Computed values

BLYP predicts that orthorhombic SrCaIrPtSn$_{4}$ in Amm2, orthorhombic has a volume of 25.9 Å³ per atom.

r²SCAN+D3(BJ)+SOC predicts that the (100) surface of Ti7Rh in Immm (7.7 Å film) has a work function of 3.45 eV.

HSE06 hybrid DFT predicts that an ultrathin sheet of hexagonal GeS (germanium(II) sulfide) in P6$_{3}$mc, hexagonal (2-layer slab) (remark: doubtful) has an electron affinity of 4.99 eV. In the lab, GeS (Pnma) shows an electron affinity of 4.11 eV (photoemission ionisation energy minus band gap).

PBEsol+DMFT predicts that Al substituting for Cu in a sheet of Cu2CrSe4 (1 in 8) has a largest lasting moment of a d shell in the paramagnet of 1.129 μB and a largest instantaneous moment of a d shell of 2.137 μB.

r2SCAN meta-GGA gives the (11-20) surface of rhombohedral ScIn$_{2}$AlN$_{4}$ in R3m, rhombohedral (d$_{slab}$ = 7.9 Å) a work function of 4.41 eV.

r²SCAN+rVV10 gives monoclinic WSnS$_{4}$ in Cm, monoclinic a density of states within about 0.2 eV of the Fermi level of 0.257 states/eV per atom.

HSE06 hybrid DFT predicts that a neutral Ga-on-In antisite (site 1 of 2) in Sc3In3Ga2N8 in C2/m (48-atom cell) has a theoretical widest gap near the Fermi level of 2.510 eV and a theoretical gap between filled and empty levels of 2.510 eV.

DFT (PBEsol) predicts that the (010) surface of monoclinic WIrRh in P2$_{1}$/m, monoclinic (d$_{slab}$ = 6.5 Å) has a density of states within about 0.2 eV of the Fermi level of 1.236 states/eV per atom.